Simulation summary

[HSE] Ba3Au2Cd2As4 (space group P-3m1, trigonal) (remark: without LO-TO splitting): ω_max(Γ) = 169 cm-1
[DFT-LDA] Cs2Pb2I2Cl3Br (space group Amm2, orthorhombic), shear strain of +3.6% between the [100] and [001] directions (remark: without LO-TO splitting): ω_max(Γ) = 226 cm-1
[r²SCAN] Cu2GeS2Se (space group Imm2, orthorhombic), (001) in-plane biaxial strain of -0.5% (remark: without LO-TO splitting): ω_max(Γ) = 389 cm-1
[PET-OMat-S (machine-learned potential)] CoPSe (cobalt phosphoselenide) (space group P2_13, cubic) (remark: without LO-TO splitting): ω_max(Γ) = 407 cm-1
[r²SCAN] BaSr3Ti4O12 (space group P4/mmm, tetragonal) (remark: without LO-TO splitting): ω_max(Γ) = 776 cm-1
[HISS] AuAgIn3Sn (space group Pmm2, orthorhombic) (remark: without LO-TO splitting): ω_max(Γ) = 149 cm-1
[r²SCAN] BaCu2S2 (space group I4_1/amd, tetragonal), (001) in-plane biaxial strain of -3% (remark: without LO-TO splitting): ω_max(Γ) = 393 cm-1
[PET-MAD-S 1.6 (machine-learned potential)] Ca2HfZrSbP3 (space group Pm), -0.5% biaxial strain in the (001) plane (remark: without LO-TO splitting): ω_max(Γ) = 315 cm-1
[r2SCAN+D3(BJ)] ZrGe2O6 (space group P-31m, trigonal) (remark: without LO-TO splitting): ω_max(Γ) = 776 cm-1
[GGA-PBEsol] Ta2NbAsP2 (space group Amm2, orthorhombic), [001] axis strained by -3%, remaining dimensions unchanged (remark: without LO-TO splitting): ω_max(Γ) = 389 cm-1
[MACE-MPA-0+D3(BJ) (machine-learned potential)] BaSr2Hf3O9 (space group P4/mmm, tetragonal) (remark: without LO-TO splitting): ω_max(Γ) = 823 cm-1
[GGA-PBEsol] Zr3Ti3Zn2Si (space group P-62m) (remark: without LO-TO splitting): ω_max(Γ) = 397 cm-1
[r²SCAN] SrCaLaTaO6 (space group Cm) (remark: without LO-TO splitting): ω_max(Γ) = 776 cm-1
[MACE-MPA-0+D3(BJ) (machine-learned potential)] BaCaBiTaO6 (space group R3) (remark: without LO-TO splitting): ω_max(Γ) = 735 cm-1
[r²SCAN] Y2AlSi2 (space group Immm, orthorhombic), (001) in-plane biaxial strain of -1% (remark: without LO-TO splitting): ω_max(Γ) = 379 cm-1
[HSE] Cd2Zn4S3Se3 (space group P3m1, trigonal) (remark: without LO-TO splitting): ω_max(Γ) = 324 cm-1
[optB88-vdW] LaSn2 (space group Fd-3m) (remark: without LO-TO splitting): ω_max(Γ) = 158 cm-1
[GGA-PBEsol] CuHgTlTe3 (space group Cm, monoclinic) (remark: without LO-TO splitting): ω_max(Γ) = 180 cm-1
[PET-OMAD-S (machine-learned potential)] WSe3 (tungsten triselenide) (space group Pm-3m, cubic) (remark: without LO-TO splitting): ω_max(Γ) = 250 cm-1
[GGA-PBEsol] LaAgNiZn (space group R3m, rhombohedral) (remark: without LO-TO splitting): ω_max(Γ) = 202 cm-1
[r²SCAN] SrRuP (space group P4/nmm), -2.4% biaxial strain in the (001) plane (remark: without LO-TO splitting): ω_max(Γ) = 382 cm-1
[HSE] Ba2SrCaS4 (space group P2/m, monoclinic), [100] axis strained by +2.25%, remaining dimensions unchanged (remark: without LO-TO splitting): ω_max(Γ) = 245 cm-1
[rev-vdW-DF2] 2H-WSe2 (space group P63/mmc), +2.25% shear strain between [1-100] and [11-20] (remark: without LO-TO splitting): ω_max(Γ) = 299 cm-1; vs measured: unstrained WSe2 (P63/mmc): highest zone-centre phonon = 310 cm⁻¹ (resonant Raman scattering)
[SevenNet-0 (machine-learned potential)] Ag2HgSiO4 (space group I-42m, tetragonal) (remark: without LO-TO splitting): ω_max(Γ) = 789 cm-1